At the GLLB-SC level, ordered TlCl$_{0.5}$I$_{0.5}$ [Amm2] shows a calculated min. direct gap of 2.878 eV. According to DFT-PBEsol, Ga substituting for Al in Heusler VMn2Al [Fm-3m] (25% Ga) (remark: doubtful: the average over energy may be far from the value at the Fermi level itself, and can even change the other way) has a spin polarisation near the Fermi level of -75.37 %. At the PET-OMat-S (machine-learned potential) level, a neutral Cl vacancy (site 1 of 3) in Tl5RbCl5Br [Pmmm] (24-atom cell, from the pure elements) shows a formation energy of 3.26 eV. According to DFT-PBE, RuFe$_2$Ni [P4/mmm] has a unit cell dimension a of 2.974 angstrom, a lattice parameter c of 5.623 angstrom, a density of 9.065 g cm⁻³, a ⟨d$_{NN}$⟩ of 2.513 angstrom and a shortest interatomic distance d$_{min}$ of 2.496 angstrom. At the DFT-PBE level, a neutral Ge vacancy in MgGeN2 [P3m1] (under +2% of biaxial strain in the (0001) plane (on the ordered crystal's own axes), 36-atom cell) shows a net spin magnetisation per cell of 4 μB and a maximum spin magnetic moment on a single atom of 1.376 μB. At the DFT-PBEsol level, neutral antisite Te on the Ga sublattice in NaCl-type gallium telluride (32 atoms/cell) shows a density of states N(E) averaged over approximately E$_F$ ± 0.4 eV of 0.388 states/eV per atom. According to BLYP, a neutral missing Si atom in natisite-type lithium titanium silicate (36 atoms/cell) has a net spin magnetisation per cell of 4 μB and a maximum spin magnetic moment on a single atom of 0.877 μB. According to HSE06@PBE, a sheet of WMoS4 [Pmmn] (2 layers) has a calculated bandgap of 1.80 eV. Experiment gives WMoS4 (alloy, P63/mmc) a band gap of 2.2 eV (1 layer, 300 K, scanning tunnelling spectroscopy).